DFT (r2SCAN) predicts that Na20Sr6P3 [P-3] has a formation energy per atom of -0.32 eV/atom.
DFT (r2SCAN) gives YMgSn [I4/mmm, tetragonal] a flat-surface absorptance averaged over the solar spectrum of 51 %, a Q_LSP (−ε′/ε″) at 555 nm of 0.00, a R at 555 nm of 47 %, a visible light transmission (VLT) at 10 nm film thickness of 28 %, a 555 nm reflectivity contrast between light polarizations of 1 points and an intermediate-to-maximum principal plasma frequency ratio of 1.
r2SCAN+rVV10 predicts that Na2CuAs [Cmcm, orthorhombic] has a theoretical Kane energy at the minimum direct band gap of 0.67 eV.
DFT (r2SCAN) gives C15 HfZn2 [Fd-3m, cubic] a maximum magnetic moment on an individual atom of 0.62 Bohr magnetons, a saturation magnetic polarisation Js of 0.26 T, a spin polarization ratio at the Fermi energy (absolute value) of 4 % and an energy advantage of parallel spin alignment over the best alternative arrangement of 37 meV per magnetic atom.
r2SCAN+rVV10 gives TaWO5(ClO2) [P-1, triclinic] a crystal density of 6.17 g/cm3, a decomposition energy (negative if stable) of 114 meV/atom and a cohesive energy of 5.75 eV/atom.
r2SCAN+rVV10 gives zinc telluride a hole effective mass in the heaviest direction of 0.49 m_0, an energy separation between the highest and second-highest valence bands at the VBM k-point of 0.00 eV, a minimum energy separation to the next conduction band for states near the CBM of 2.78 eV and a minimum splitting between the top two valence bands near the VBM of 0.00 eV. In the lab, it shows a hole mass of 0.6 m_e (zinc blende, single value).
r2SCAN+rVV10 predicts that orthorhombic magnesium tin nitride has a formation energy per atom of -0.56 eV/atom.
strained cells' stresses (r2SCAN+rVV10) gives PbGeTe2 [R3m, rhombohedral] (temperature: 600, carriers: holes, doping: 19) a longitudinal (P-wave) modulus fed into AMSET of 64 GPa.
HSE06 with spin-orbit coupling gives Bi2In2TeSe5 [R3m, rhombohedral] a HSE06 Rashba coefficient αR at the VBM of 1.78 eV Å, a HSE06 overall share of conduction-band-edge spins along a single axis of 50 %, an Eg^dir − Eg (HSE06+SOC) of 0.02 eV, an overall single-axis fraction of the VBM spin texture (HSE06) of 50 % and a valley splitting Δv of the valence band edge at the HSE06 level of 0.000 meV.
r2SCAN+rVV10 predicts that CsBiSnSe3 [P3m1, trigonal] (remark: without LO-TO splitting) has an ω_max(Γ) of 178 cm⁻¹.
DFT (r2SCAN) gives RbNaSiO3 [Pna21, orthorhombic] a dh of 2.9 pC/N, a lowest principal piezoelectric d coefficient (E ∥ polar axis) of -2.0 pC/N, a maximum shear piezoelectric coefficient of 6.2 pC/N and a maximum thickness-shear mode (TSM) coupling k² of 2.1 %.
DFT (r2SCAN) gives NaIrS [P213, cubic] a total magnetic moment per atom of 0.00 μB per atom.
r2SCAN+rVV10 gives La2ON [R-3m, rhombohedral] a formation energy per atom of -2.44 eV/atom.
r2SCAN+rVV10 gives sodium peroxide [Immm, orthorhombic] a frequency of the softest optical mode at the Brillouin-zone center of 215 cm⁻¹ and an ω_max(Γ) with LO–TO splitting of 858 cm⁻¹.
DFT (r2SCAN) gives ditantalum boride [I4/mcm, tetragonal] a cell volume per atom of 13.6 Å3/atom. When it is measured, the volume is 13.56 Å³/atom (diffraction).
DFT (r2SCAN) gives RbKWO4 [C2/m, monoclinic] a static εr of 6.9.
hybrid DFT (HSE06) predicts that cesium metagermanate [Cmce, orthorhombic] has a theoretical smallest valence-to-conduction band separation at the same k-point of 4.81 eV.
time-dependent LDA predicts that hafnium nitride [P63/mmc, hexagonal] has a main EELS peak energy (TDDFT) of 23.8 eV.
G0W0@r2SCAN (with r2SCAN's spin-orbit coupling added) gives potassium tetrafluoroaurate [I4/mcm, tetragonal] a minimum vertical band gap from one-shot GW with spin-orbit coupling of 6.70 eV and a theoretical difference between the direct and fundamental band gaps (G0W0+SOC) of 0.01 eV.
PBE, from the Fermi surface gives CaCu4Ga [P-6m2, hexagonal] an average unscreened plasma frequency of 6.19 eV.
r2SCAN+rVV10 predicts that ScCrC2 [P63/mmc, hexagonal] has a plasma frequency maximized over polarization directions of 3.69 eV and a ħω_p,max − ħω_p,min of 0.82 eV.
DFT (r2SCAN) gives NaThS2 [R-3m, rhombohedral] a formation energy per atom of -1.87 eV/atom.
hybrid DFT (HSE06) gives Ba2SrAsN [Cmcm] a total magnetic moment per atom of 0.00 μB per atom.
DFT (r2SCAN) gives vanadium dihydride [I4/mmm, tetragonal] a formation energy per atom of -0.28 eV/atom.
DFT (r2SCAN) predicts that CsCuS2 [Cmcm] has a crystal density of 3.28 g/cm3 and a cohesive energy of 3.32 eV/atom.
HSE06 with spin-orbit coupling predicts that SbBrF2 [Ama2, orthorhombic] has a proportion of conduction band edge spin polarization along one axis, HSE06 hybrid functional of 99 %, a CB-edge spin splitting Δc from HSE06 of 66 meV, an Eg (HSE06+SOC) of 4.18 eV, a uniaxial share of the spin texture around the valence band maximum, calculated with HSE06 of 75 %, a valence-band-edge spin splitting calculated with HSE06 of 2 meV and a Rashba parameter at the conduction band minimum (HSE06) of 0.94 eV Å.
r2SCAN+rVV10 predicts that Cs2TeSe2 [Imm2] has a frequency of the softest optical mode at the Brillouin-zone center of 26 cm⁻¹, an ω_max(Γ) with LO–TO splitting of 197 cm⁻¹ and a mean polar phonon frequency of 71 cm⁻¹.
r2SCAN+rVV10 gives TlBi(IO3)4 [Cc, monoclinic] a formation energy per atom of -0.58 eV/atom.
hybrid DFT (HSE06) gives Ca11Si4O18S [I4/mmm, tetragonal] a theoretical smallest valence-to-conduction band separation at the same k-point of 5.02 eV.
DFT (r2SCAN) gives Rb2BeSiO4 [F-43m, cubic] a cell volume per atom of 13.4 Å3/atom.
DFT (r2SCAN) predicts that alpha-PbBiVO5 has a formation energy per atom of -1.95 eV/atom.
DFT (r2SCAN) gives Na4I3Br [Pm-3m] a r2SCAN high-frequency relative permittivity of 3.09.